crystal & symmetry & system & experimental value & functional & volume [Å³/atom] \\
\hline
Au2NiAg & No. 216 & at 10 GPa & - & DFT (PBE) & 15.3 \\
2H-SiC & No. 186 & -1% uniaxial strain along [0001] & unstrained SiC (P63mc): volume = 10.34 Å³/atom (diffraction) & PET-OMAD-S (machine-learned potential) & 10.3 \\